DFT results

| Formula | Symmetry | Case | Theory | Remark | Result | experiment |
|---|---|---|---|---|---|---|
| CuKTe | - | (11-20) film, slab thickness of about 11 Å, indexed in the ordered cell, K atoms nearest the surface replaced with Cs | LDA | - | ionization potential 3.59 eV | - |
| PtPdCuSn | I-4m2 | Ag substituting for Pt, 1 in 8 | PBEsol | - | substitution energy 1.07 eV | - |
| Hf4N2SZn | P-6m2 | - | HSE06 | - | electronic density of states near the Fermi level (within about 0.4 eV) 0.244 states/eV per atom | - |
| BNi | I41/amd | - | r2SCAN | - | a-axis lattice constant 2.938 Å; c-axis lattice parameter 14.66 Å; crystallographic density D_x 7.296 g cm⁻³; average nearest-neighbor distance ⟨d_NN⟩ 1.932 Å; smallest interatomic separation 1.781 Å | BNi (CrB type, Cmcm): density 7.13 g/cm³ |
| AlMgScY | F-43m | - | PET-OMAD-S (machine-learned potential) | - | modulus of rigidity (Hill average) 33.88 GPa; isotropic Young's modulus in the Voigt–Reuss–Hill (VRH) scheme 84.43 GPa; elastic stiffness c11 74.02 GPa; elastic stiffness c12 46.15 GPa; elastic stiffness c44 60.48 GPa; Poisson's ratio ν_H in the Hill approximation 0.246 | - |
| GaMg14Zn | P-6m2 | neutral Zn_i, 48-atom supercell, elemental reference states | PET-OMat-S (machine-learned potential) | doubtful | E_form 0.59 eV | - |
| AlMg3Pt2Y3 | P31m | neutral Mg_Al, 54-atom host supercell | HLE17 | - | electronic density of states near the Fermi level (within about 0.4 eV) 0.719 states/eV per atom | - |
| O4RuTa | I41md | - | MACE-MPA-0 (machine-learned potential) | - | modulus of rigidity (Hill average) 84.92 GPa; isotropic Young's modulus in the Voigt–Reuss–Hill (VRH) scheme 227.8 GPa; elastic stiffness c11 467.4 GPa; elastic stiffness c12 85.56 GPa; elastic stiffness c13 177.9 GPa; elastic stiffness c33 338.9 GPa | - |
| Au2CoGa2 | P3m1 | - | HSE06 | - | net spin moment 0.40 μB per atom | - |
| La2O5Se2Ta2(101) surface | I4/mmm | slab thickness = 4.0 Å | PBEsol | - | surface formation energy 0.81 J m-2 | - |
| P2SrZn2 | P-3m1 | neutral Zn_i, 30-atom host supercell | HSE06 | - | calculated width of the largest electronic gap close to E_F 0.367 eV; calculated energy of the lowest unoccupied state relative to the highest occupied state 0.000 eV | undoped P2SrZn2 (P-3m1): band gap 1.7 eV (powder, diffuse reflectance) |
| Hf3Te2 | I4/mmm | sheet, 1 layer thick | rVV10 | - | vacuum work function 4.17 eV | - |
| BaTiNiAs2 | I-4m2 | (100) surface, 12.0 Å film | PET-OMat-S (machine-learned potential) | - | surface formation energy 0.99 J m-2 | - |
| Cl6Cs2FeNa | I4/mmm | Br_Cl, 1/18 substitution | AM05 | - | net μ_spin per cell 15 μ_B; maximum local spin moment 3.918 μ_B | - |
| CdCu2HfS4 | Fmm2 | - | HSE06 | - | a-axis lattice constant 7.969 Å; b 7.973 Å; c-axis lattice parameter 10.81 Å; crystallographic density D_x 5.281 g cm⁻³; average nearest-neighbor distance ⟨d_NN⟩ 2.381 Å; average distance d_avg from Hf to the 4 nearest atoms 2.396 Å | - |
| BaFS | C2/m | La_Ba, 1/8 substitution | r2SCAN+D3(BJ)-ATM | - | substitution energy -0.33 eV | - |